MnCoTe$_2$ (P$\bar{3}$m1, trigonal) | PBEsol (remark: doubtful: it relaxed to a cell whose proportions differ from the given one's by over 8%) | electronic density of states near the Fermi level (within about 0.2 eV) 0.794 states/eV per atom | avg. Fermi velocity v$_F$ 3.298 10⁵ m/s | spin polarisation of the electronic states near the Fermi level -12.32 % | largest local magnetic moment (spin contribution) 3.268 μ_B
rock-salt titanium nitride, -1.5% biaxial strain in the (001) plane | PBE | electronic density of states near the Fermi level (within about 0.2 eV) 0.414 states/eV per atom | avg. Fermi velocity v$_F$ 7.113 10⁵ m/s | strain energy per atom 9.171 meV atom⁻¹ | mean in-plane stress σ$_∥$ (positive = tensile) -10.56 GPa
Ti$_2$NbN$_3$ (P$\bar{3}$m1, trigonal), -1% biaxial strain in the (0001) plane | revTPSS | electronic density of states near the Fermi level (within about 0.2 eV) 0.446 states/eV per atom
Ni$_2$GeSi (P2$_1$/m, monoclinic), +1.2% biaxial strain in the (001) plane | LDA | electronic density of states near the Fermi level (within about 0.2 eV) 0.263 states/eV per atom
SrZn$_2$Ge$_2$ (I4/mmm, tetragonal), -1% biaxial strain in the (001) plane | PBE | electronic density of states near the Fermi level (within about 0.2 eV) 0.271 states/eV per atom | strain energy per atom 1.292 meV atom⁻¹ | mean in-plane stress σ$_∥$ (positive = tensile) -0.901 GPa
ScNbPS$_2$ (R3m, rhombohedral) | r²SCAN+rVV10 | electronic density of states near the Fermi level (within about 0.2 eV) 0.435 states/eV per atom
YNbB$_4$ (Pmmm, orthorhombic) | PBE | electronic density of states near the Fermi level (within about 0.2 eV) 0.133 states/eV per atom
BiSbO4 (P-4m2) | RPBE | electronic density of states near the Fermi level (within about 0.2 eV) 0.247 states/eV per atom
TaMoSe$_2$S$_2$, 2D form | LDA | electronic density of states near the Fermi level (within about 0.2 eV) 0.525 states/eV per atom
Hf$_3$Zr$_2$CN$_4$ (R3m, rhombohedral) | AM05 (remark: doubtful) | electronic density of states near the Fermi level (within about 0.2 eV) 0.317 states/eV per atom
HfTiWC (P$\bar{6}$m2, hexagonal) | PW91 | electronic density of states near the Fermi level (within about 0.2 eV) 0.985 states/eV per atom
TaTi$_2$VSi$_4$ (Pmm2, orthorhombic), at 4 GPa | LDA | electronic density of states near the Fermi level (within about 0.2 eV) 0.584 states/eV per atom
γ′-AlNi3 (Pm-3m) | WC | electronic density of states near the Fermi level (within about 0.2 eV) 0.949 states/eV per atom | avg. Fermi velocity v$_F$ 2.293 10⁵ m/s | spin polarisation of the electronic states near the Fermi level -32.59 % | largest local magnetic moment (spin contribution) 0.196 μ_B; vs lab value: ordered moment 0.075 μB (cubic Cu3Au type (L1_2), for Ni, magnetisation)
ZrOHCl (Pmm2, orthorhombic) | PW91 | electronic density of states near the Fermi level (within about 0.2 eV) 0.581 states/eV per atom | avg. Fermi velocity v$_F$ 2.170 10⁵ m/s
ZrTi$_2$NiSi$_4$ (Pm, monoclinic) | PBE (remark: doubtful: the average over energy may be far from the value at the Fermi level itself, and can even change the other way) | electronic density of states near the Fermi level (within about 0.2 eV) 0.577 states/eV per atom
GeBi$_2$Se$_2$Te$_2$ (R$\bar{3}$m, rhombohedral) | LDA | electronic density of states near the Fermi level (within about 0.2 eV) 0.408 states/eV per atom
Ta$_3$NbC$_4$ (C2/m, monoclinic) | PBEsol | electronic density of states near the Fermi level (within about 0.2 eV) 0.332 states/eV per atom
NaYBi (I4/mmm, tetragonal) | revPBE | electronic density of states near the Fermi level (within about 0.2 eV) 0.442 states/eV per atom
MoOSe (P4/nmm, tetragonal) | PBEsol | electronic density of states near the Fermi level (within about 0.2 eV) 0.559 states/eV per atom | elastic tensor component C$_{11}$ 180.4 GPa | elastic tensor component C$_{12}$ 142.2 GPa | elastic tensor component C$_{13}$ 18.25 GPa | elastic tensor component C$_{33}$ 45.35 GPa | elastic tensor component C$_{44}$ -0.88 GPa
Sr$_2$TiNbO$_6$ (P4/mmm, tetragonal), +1.6% biaxial strain in the (110) plane | PBE | electronic density of states near the Fermi level (within about 0.2 eV) 0.217 states/eV per atom
TiNbC$_2$ (R$\bar{3}$m, rhombohedral), +3.6% shear strain between [1-100] and [11-20] | r²SCAN | electronic density of states near the Fermi level (within about 0.2 eV) 0.303 states/eV per atom | avg. Fermi velocity v$_F$ 6.431 10⁵ m/s | strain energy per atom 9.442 meV atom⁻¹ | shearing stress (τ) 7.767 GPa
HfTaB2 (P4/mmm) | r²SCAN | electronic density of states near the Fermi level (within about 0.2 eV) 0.298 states/eV per atom | avg. Fermi velocity v$_F$ 8.280 10⁵ m/s | arithmetic mean of the Voigt and Reuss shear moduli 136.6 GPa | E$_{VRH}$ 339.4 GPa | elastic tensor component C$_{11}$ 386.7 GPa | elastic tensor component C$_{12}$ 185.5 GPa
GeW$_2$ (I4/mmm, tetragonal) | SCAN | electronic density of states near the Fermi level (within about 0.2 eV) 0.777 states/eV per atom | avg. Fermi velocity v$_F$ 4.557 10⁵ m/s
AuAlTe$_2$ (R$\bar{3}$m, rhombohedral) | PBE | electronic density of states near the Fermi level (within about 0.2 eV) 0.455 states/eV per atom | avg. Fermi velocity v$_F$ 7.176 10⁵ m/s
Ni$_2$CuAl$_3$ (Pm, monoclinic), +1.5% biaxial strain in the (100) plane | SCAN | electronic density of states near the Fermi level (within about 0.2 eV) 0.389 states/eV per atom
TaWO$_4$ (Cmmm, orthorhombic) | r²SCAN | electronic density of states near the Fermi level (within about 0.2 eV) 0.404 states/eV per atom
C15 TiCo2 (Fd-3m) | PBEsol | electronic density of states near the Fermi level (within about 0.2 eV) 1.360 states/eV per atom
In$_2$AsSb (C222, orthorhombic), -1.5% uniaxial strain along [100], other dimensions held | LDA | electronic density of states near the Fermi level (within about 0.2 eV) 0.386 states/eV per atom | strain energy per atom 1.555 meV atom⁻¹ | σ (uniaxial, tension positive) -1.471 GPa
dihafnium nitride (P4$_2$/mnm, tetragonal) | PW91 | electronic density of states near the Fermi level (within about 0.2 eV) 0.418 states/eV per atom
PdNiSi2 (P21/m) | LDA | electronic density of states near the Fermi level (within about 0.2 eV) 0.309 states/eV per atom
BaNi$_2$GaSi (I4mm, tetragonal) | LAK | electronic density of states near the Fermi level (within about 0.2 eV) 0.479 states/eV per atom
PdCuSnBi (P3m1), on the lattice of AuCuSnBi | LAK | electronic density of states near the Fermi level (within about 0.2 eV) 0.393 states/eV per atom